First-principles data

| Formula | Symmetry | expt. | Theory | Atomic volume [A^3/atom] |
|---|---|---|---|---|
| MoAsF | R3m | - | PBE+D3(BJ) | 16.0 |
| ordered Ca$_{0.5}$Ba$_{0.5}$ZrO$_{3}$ | P4/mmm | - | rigid-ion Morse (force field) | 14.4 |
| gallium(III) antimonide (GaSb) | P4/nmm | - | PBE | 26.0 |
| ordered Sn$_{0.5}$Ge$_{0.5}$ | Fmmm | - | PBE | 24.0 |
| Al$_{9}$Ta$_{2}$W | Fmmm | - | EAM (force field) | 17.2 |
| LaSi2NbO8 | I-4m2 | - | PBE | 12.2 |
| ordered In$_{0.5}$Al$_{0.25}$Ga$_{0.25}$Te | P3m1 | - | LDA | 31.3 |
| ZrTaO4 | I41md | - | PBEsol | 12.2 |
| Mo4S5SeTe2 | Cm | - | r2SCAN+D3(BJ) | 20.2 |
| simple cubic germanium | - | Ge (Fd-3m): volume = 22.64 Å³/atom (298 K, diffraction) | r²SCAN | 19.2 |
| AlInP6O18 | P1 | - | PBE | 13.0 |
| Hf$_{2}$WNbO$_{8}$ | Pm | - | LDA | 11.7 |
| diphosphorus triselenide (P$_{2}$Se$_{3}$) | C2/m | - | r2SCAN+D4 | 22.9 |
| SnGe2SeTe2 | P3m1 | - | MACE-MPA-0 (machine-learned potential) | 28.7 |
| MoTa | Cmmm | - | r²SCAN | 16.7 |
| Ti | Fm-3m | Ti (P63/mmc): volume = 17.66 Å³/atom (diffraction) | r²SCAN | 17.3 |